Na2TiO3 (#15), (13-3) surface plane by r2SCAN -> γ_surf 0.57 J/m2
BaB2O4 (#60) by r2SCAN -> volume per atom 14.1 Å³/atom [experimental value: BaB2O4 (R3c): volume 13.92 Å³/atom (323 K, diffraction)]
InSnSb (P3m1), interstitial C by r2SCAN+rVV10 -> binding energy of an extra carbon atom to the host lattice -2.60 eV, effective volume of one added carbon atom 7.0 Å³, change in total magnetic moment of the cell on adding one C atom 0.00 μ_B
weberite-type Sm3TaO7 (#20), (110) surface plane by r2SCAN -> γ_surf 1.18 J/m2
Zr4MoC5 (#166), temperature: 1600 by PET-MAD -> max(αa, αb, αc) − min(αa, αb, αc) for 300–1600 K (MD, universal ML potential) 0.7 ppm/°C
Na3Fe5O9 (#15) by r2SCAN+U -> volume per atom 12.6 Å³/atom [experimental value: volume 12.59 Å³/atom (diffraction)]
CsBe4(BO3)3 (Pnma) by r2SCAN -> formation energy per atom -2.78 eV/atom
Sr16Ni15IrO48 (P-1) by r2SCAN+U -> volume per atom 12.1 Å³/atom
TmBiO3 (R3c), (11-23) surface by r2SCAN -> γ_surf 1.03 J/m2
Zr2ZnN (#194), rich: N by r2SCAN -> surface energy of the most stable facet and termination in the N-rich limit 1.65 J/m2, work function of the most stable termination of the lowest-energy surface in the N-rich limit 4.09 eV
YSc2Si4 (#63) by r2SCAN -> magnetic moment per atom 0.00 μB per atom
La2NbO5 (#12), (11-1) surface plane by r2SCAN -> γ_surf 0.91 J/m2
CdGaSbTe (#160) by HSE06 -> calculated band gap 0.60 eV
orthorhombic BiCrO3 by r2SCAN+U+rVV10 -> mh* along the lightest direction 0.93 m_0, maximum eigenvalue of the hole effective-mass tensor 1.75 m_0, splitting between the spin-up and spin-down valence band maxima 0.00 eV, splitting between the top two valence bands at the VBM 0.23 eV
Ti6AuGa (#200) by r2SCAN+rVV10 -> density 7.11 g/cm^3, energy above the convex hull of competing phases 0 meV atom⁻¹, cohesive energy 4.92 eV/atom, Fermi-level density of states 1.00 per eV per atom
CaLa3AlS7 (P63), (11-20) surface by r2SCAN -> γ_surf 0.73 J/m2
CuHg2GaS4 (Pmn21) by r2SCAN -> density 6.24 g/cm^3, energy above the convex hull of competing phases 28 meV atom⁻¹, cohesive energy 2.87 eV/atom
La9In4 (#87), (130) surface plane by r2SCAN (remark: perhaps lowered by a distortion) -> γ_surf 0.85 J/m2
PbLa3Te2 (#71) by r2SCAN -> K0 53 GPa
Y3Pd (Pnma), (010) surface by r2SCAN -> work function Φ 2.89 eV
CaTi2O5 (#59) by r2SCAN -> electron Fröhlich coupling constant α 2.79, large electron polaron binding energy 224.6 meV, large-polaron mass m_pol (electrons) 2.743 m_0, optical dielectric constant entering the Fröhlich polaron model 3.98, total (electronic + ionic) dielectric constant used for polaron modeling 11.8, mean LO-phonon energy ELO 79 meV
Zr4NbC5 (#139) by r2SCAN -> modulus of rigidity (G) 185 GPa, Young's modulus 443 GPa
Ca3Al3N5 (P-1) by HSE06 -> calculated minimum direct band gap 3.96 eV
Cs2BH4 (#11) by HSE06 -> calculated band gap 0.00 eV
Zn2Sn2SbP3 (#5), interstitial H atom by r2SCAN+rVV10, against HSE06's band edges -> energy separation between the deepest defect level and the nearest band edge 0.34 eV, donor depth below Ec 0.34 eV, defect acceptor level above the valence band edge 0.71 eV, E_f(H_i⁺, EF = E_VBM) 0.92 eV
Na3Mg2SbS6 (#12) by r2SCAN -> K0 50 GPa
WNiP (P-62m), (11-21) surface, no spin by r2SCAN -> γ_surf 1.71 J/m2
α-SnS by optB86b-vdW -> degree of elongation of the equilibrium particle shape 1.22, flatness of the equilibrium crystal habit 1.228, relative area of the most exposed facet family in the Wulff construction 30 %, mean specific surface energy of the Wulff polyhedron 0.39 J/m2, formation energy of a 5 nm nanoparticle -0.460 eV/atom, equilibrium crystal shape (ECS) sphericity Ψ 0.91
Sc5Hf5Ge6 (Amm2) by r2SCAN+rVV10 -> volume per atom 19.0 Å³/atom
Ag16Zn8FeSn7Te8S24 (#8) by r2SCAN+rVV10 -> volume per atom 24.1 Å³/atom
Zr10Al6N2Cl (#12), spin polarization neglected by r2SCAN -> formation energy per atom -0.77 eV/atom
MnAl2Si (#194), (10-10) surface plane by r2SCAN -> energy of fluorine adsorption with the regularized-restored SCAN (r²SCAN) functional -1.613 eV